First-principles data

Formula & Space group & System & Method & Volume [Å³/atom] & lab value \\
\hline
NiCo2AsTe2 & P63/mmc & NM calculation & r2SCAN meta-GGA & 18.2 & - \\
ZrZn5 & F-43m & - & r2SCAN meta-GGA & 15.7 & - \\
Heusler Rh2MnPb & - & - & r2SCAN meta-GGA & 16.1 & volume 15.41 Å³/atom (diffraction) \\
TiMn2Co4Sb3 & I-4m2 & - & r2SCAN meta-GGA & 15.3 & - \\
Hg2SO4 & P2/c & - & r2SCAN meta-GGA & 16.9 & volume 16.61 Å³/atom (diffraction) \\
V3(PO4)2 & P4332 & - & HSE06 hybrid DFT & 10.3 & - \\
Ca2Pt(OH)2S2 & C2/m & - & r2SCAN meta-GGA & 15.0 & - \\
MgIn8 & I4/mmm & - & r2SCAN+rVV10 & 24.9 & - \\